formula & space group & case & functional & remark & result & measured \\
\hline
Ir₂SnB₂ & Fddd & - & PBE & - & calculated band gap 0.00 eV & - \\
Ca₂YSbO₆ & P2₁/c & - & r²SCAN & - & magnetic moment per atom 0.00 μ_B/atom & - \\
KSbSe₂ & C2/c & gap: HSE06, wavelength: 589, thickness: 500 & an independent-particle absorption spectrum (r2SCAN+rVV10, shifted to HSE06's gap) & - & calculated absorption onset offset E_onset − Eg 0.20 eV; variation of the optical absorption onset with polarisation 0.50 eV; α at λ = 589 nm 2.05 per μm; photovoltaic efficiency limit for an absorber thickness of 500 nm 20.8 %; index of refraction at 589 nm 3.10; birefringence (λ = 589 nm) 1.018 & - \\
Cu₂MgS₂ & C2 & - & r²SCAN & - & D_calc 3.82 g/cm³; energy relative to competing phases 93 meV/atom; E_coh 3.79 eV per atom & - \\
Ba₂Fe₆Cu₃As₇ & Imm2 & - & r²SCAN & - & largest atomic magnetic moment 2.93 μB; saturation magnetization 0.00 T; absolute value of the spin polarization at EF 0.0 %; energy of the lowest non-ferromagnetic order relative to the ferromagnetic state -211 meV per magnetic atom & - \\
K₂Ag₄Cr₃O₁₂ & P1 & - & r²SCAN & - & D_calc 4.29 g/cm³; energy relative to competing phases 25 meV/atom; E_coh 4.22 eV per atom & - \\
Th8C & Fm-3m & - & r²SCAN & - & D_calc 11.64 g/cm³; E_coh 6.19 eV per atom & - \\
Zn₃FeTe₄ & P4̄3m & - & PBE & - & mean atomic volume 29.1 A^3/atom & - \\
Rb2TlIn2 & I4/mmm & - & r²SCAN & - & ion-clamped dielectric constant (r²SCAN) 19.67 & - \\
In₄GaP₅ & C2 & - & r²SCAN & - & D_calc 4.62 g/cm³; energy relative to competing phases 12 meV/atom; E_coh 3.33 eV per atom & - \\
Au₄Al & I4/m & - & PBE & - & D_calc 15.62 g/cm³; energy relative to competing phases 38 meV/atom; E_coh 3.30 eV per atom; N(EF) 0.29 per eV per atom & Au4Al (cubic, P4132): density 16.2 g/cm³ \\
antimony trichloride & Pnma & - & DD-RSH-CAM with spin-orbit coupling & - & calculated lowest direct band-to-band transition energy minus band gap in DD-RSH-CAM 0.03 eV & - \\
TiCrBe₂ & P4/mmm & - & r²SCAN & - & largest atomic magnetic moment 2.24 μB; saturation magnetization 0.36 T; absolute value of the spin polarization at EF 13 %; energy of the lowest non-ferromagnetic order relative to the ferromagnetic state 2 meV per magnetic atom & - \\
iron(II) fluoride & Pbca & - & r2SCAN+U & - & calculated band gap 2.97 eV & - \\
Mn2Hf2Ta3O13 & C2/m & - & PBE & - & magnetic moment per atom 0.00 μ_B/atom & - \\
NbVCN & R3m & - & r²SCAN & - & modulus of elasticity in shear 161.9 GPa; Young's modulus of elasticity 412 GPa & - \\
NiCoO₂ & R3̄m & transition: Curie & r2SCAN linear response, Monte Carlo & - & Curie temperature from linear response 453 K & - \\
Hf3Ta2Ir3C & P63/mcm & - & r²SCAN & - & mean atomic volume 16.3 A^3/atom & - \\
CrPSe2S & Fdd2 & - & PBE & - & mean atomic volume 22.3 A^3/atom & - \\
SrMn₇O₁₂ & Im3̄ & - & PBEsol+DMFT at 600 K, paramagnetic & - & maximum root-mean-square z component of the instantaneous local moment in DMFT 4.03 μB; largest long-time local moment (z component, paramagnetic DMFT) 4.0 μB; PM-state E_gap (DMFT) 0.0 eV & - \\
KCuAu₃Zn & P6̄m2 & - & r²SCAN & - & mean atomic volume 19.8 A^3/atom & - \\
ZrCuSiP & P4/nmm & compare: mixture & PBEsol & - & volume calculated with the PBEsol functional 14.81 A^3/atom; formation energy calculated with the PBEsol functional -0.820 eV per atom & - \\
manganese gallium selenide & I4̄2m & - & HSE06 & - & calculated min. direct gap 1.98 eV & MnGa2Se4 (defective chalcopyrite, I-4): band gap 2.67 eV (single crystal, 0 K, temperature-dependent optical absorption) \\
SrMgMn₂Ge₂ & P4/nmm & - & r²SCAN & - & mean atomic volume 21.0 A^3/atom & - \\
La₃BiO₄Cl₄ & Amm2 & - & r2SCAN+rVV10 & - & modulus of elasticity in shear 39 GPa; Young's modulus of elasticity 100 GPa & - \\
HgPdS₂ & C2/m & - & DD-RSH-CAM with spin-orbit coupling & - & calculated band gap 1.95 eV & - \\
P₂BrCl₇ & Cm & - & r2SCAN+D4 & - & mean atomic volume 30.5 A^3/atom & - \\
LiBePO4 & I-4 & - & G0W0 with the Bethe-Salpeter equation (from r2SCAN) & estimated for the indirect exciton, with the direct one at 9.59 eV & calculated optical energy gap from BSE on top of G0W0 9.09 eV & - \\
NaBaAg₂Te₄ & P4mm & - & r2SCAN+rVV10 & - & magnetic moment per atom 0.00 μ_B/atom & - \\
LiZnScN₂ & P3m1 & - & r2SCAN+rVV10 & - & calculated band gap 2.23 eV & - \\
Cu3Au-type Pt₃Zn & - & - & r²SCAN & - & formation enthalpy -0.36 eV per atom & - \\
potassium bromate & R3m & - & r²SCAN & - & mean atomic volume 16.9 A^3/atom & volume 16.95 Å³/atom (diffraction) \\